At the SevenNet-l3i5 (machine-learned potential) level, CaCdGeP2 (P63mc) (+2% uniaxial strain along [11-20], other dimensions held) (remark: without LO-TO splitting) shows a highest Γ-point phonon frequency of 263 cm^-1.

At the PET-OMat-S (machine-learned potential) level, Sc7YN8 (C2/m) (remark: without LO-TO splitting) shows a highest Γ-point phonon frequency of 625 cm^-1.

At the Stillinger-Weber (force field) level, ZnHgSeTe (Pmm2) (remark: without LO-TO splitting) shows a highest Γ-point phonon frequency of 302 cm^-1.

At the PBEsol level, NiIr₂Si₆ (I4/mmm) (remark: without LO-TO splitting) shows a highest Γ-point phonon frequency of 404 cm^-1.

At the PBEsol level, Pb₃Se₂Te (I4/mmm) (remark: without LO-TO splitting) shows a highest Γ-point phonon frequency of 117 cm^-1.

At the LDA level, Co₂CCl₂ (P-3m1) (remark: without LO-TO splitting) shows a highest Γ-point phonon frequency of 563 cm^-1.

According to r2SCAN, GeSi2O6 (C2) (remark: without LO-TO splitting) has a highest Γ-point phonon frequency of 1120 cm^-1.

According to LDA, SbGaN₂ (P3m1) (remark: without LO-TO splitting) has a highest Γ-point phonon frequency of 654 cm^-1.

According to PET-OMat-S (machine-learned potential), PtIrMn₆N₂ (P4/mmm) (remark: without LO-TO splitting) has a highest Γ-point phonon frequency of 582 cm^-1.

At the PBE level, ordered CdS₀.₇₅Se₀.₂₅ (Pmm2) ((001)-plane biaxial strain: +0.8%) (remark: without LO-TO splitting) shows a highest Γ-point phonon frequency of 270 cm^-1.

According to PBE, a two-dimensional (2D) nanosheet of ordered Hf₀.₄Zr₀.₆S₂ (+1.2% equibiaxial in-plane strain) (remark: without LO-TO splitting) has a highest Γ-point phonon frequency of 321 cm^-1.

According to PET-MAD-S 1.6 (machine-learned potential), Ag2YTe2F (Cmmm) (remark: without LO-TO splitting) has a highest Γ-point phonon frequency of 457 cm^-1.

Measurements on SiC (3-layer polytype, F-43m) find a highest zone-centre phonon of 795 cm⁻¹ (Raman). According to SevenNet-l3i5 (machine-learned potential), SiC (R-3m) (remark: without LO-TO splitting) has a highest Γ-point phonon frequency of 860 cm^-1.

According to PBE+D3, alpha-LiFeO2-type lithium indium oxide ((001)-plane biaxial strain: -3.6%) (remark: without LO-TO splitting) has a highest Γ-point phonon frequency of 632 cm^-1.

At the PBE level, ordered Ge₀.₇₅Si₀.₂₅ (R3m) (+3.6% shear deformation between [0001] and [11-20]) (remark: without LO-TO splitting) shows a highest Γ-point phonon frequency of 384 cm^-1.

At the PBEsol level, rock-salt YSe (Fm-3m) (-1% biaxial strain in the (001) plane) (remark: without LO-TO splitting) shows a highest Γ-point phonon frequency of 227 cm^-1.

At the PET-OMat-S (machine-learned potential) level, Li2InSb (P4/mmm) (remark: without LO-TO splitting) shows a highest Γ-point phonon frequency of 279 cm^-1.

According to SevenNet-0 (machine-learned potential), CdHg2ZnTe4 (Pmm2) (remark: without LO-TO splitting) has a highest Γ-point phonon frequency of 154 cm^-1.

At the SevenNet-l3i5+D3(BJ) (machine-learned potential) level, Ga₄TeSe₂S (P3m1) (remark: without LO-TO splitting) shows a highest Γ-point phonon frequency of 285 cm^-1.

According to WC, a sheet of WS2 (remark: without LO-TO splitting) has a highest Γ-point phonon frequency of 436 cm^-1.

According to PET-MAD-S 1.6 (machine-learned potential), a two-dimensional (2D) nanosheet of gallium selenide (GaSe) (+1% uniaxial strain along the shortest lattice vector, other dimensions fixed) (remark: without LO-TO splitting) has a highest Γ-point phonon frequency of 298 cm^-1.

According to PBE, NbW2Mo (P2/m) (remark: without LO-TO splitting) has a highest Γ-point phonon frequency of 256 cm^-1.

According to MACE-MPA-0 (machine-learned potential), ilmenite-type lithium tantalate (remark: without LO-TO splitting) has a highest Γ-point phonon frequency of 786 cm^-1.

At the GFN1-xTB (tight binding) level, a sheet of Mo2SeS3 (+1.6% biaxial strain in its plane) (remark: without LO-TO splitting) shows a highest Γ-point phonon frequency of 385 cm^-1.